[PET-OMAD-S (machine-learned potential)] B2NP (space group P3m1) (remark: without LO-TO splitting): highest zone-center phonon frequency = 968 cm⁻¹
[TASK] Hg3ZnS3Te (space group R3m): mean electron effective mass = 0.09 electron masses
[PET-OMAD-S (machine-learned potential)] Ta2NbSn2 (space group P4/mbm): formation energy = 0.15 eV per atom
[HSE06] PdNiSb (space group F-43m): volume = 16.9 Å³ per atom
[r²SCAN] Hf3N4 (space group R-3m): volume = 11.9 Å³ per atom [observed: Hf3N4 (I-43d): volume = 10.75 Å³/atom (diffraction)]
[Stillinger-Weber (force field)] ordered Hg0.25Zn0.75S0.25Te0.75 (space group P3m1), biaxial ε∥ = +0.8%, (10-10) plane: energy relative to the unstrained cell = 0.953 meV/atom, mean in-plane stress, positive in tension = 0.701 GPa
[r²SCAN] SrMg4S3O2 (space group Cm): mean electron effective mass = 0.32 electron masses
[GGA-PBEsol] Au3VTe4 (space group P-43m): lowest optical phonon at the zone centre (negative if imaginary) = 33.63 cm⁻¹, birefringence (extraordinary less ordinary index) = 0.000
[Stillinger-Weber (force field)] Zn6S5Te (space group Cm): volume = 21.4 Å³ per atom
[GGA-PBEsol] SrCaSb (space group I4/mmm): lowest optical phonon at the zone centre (negative if imaginary) = 63.80 cm⁻¹
[GGA-PBEsol] ordered KC2N2I0.5Br0.5 (space group C2/m): volume = 24.7 Å³ per atom
[r²SCAN] ordered Sc0.5Al0.5N (space group P-4m2), biaxial ε∥ = +1%, (001) plane: strain normal to the (001) plane = -1.275 %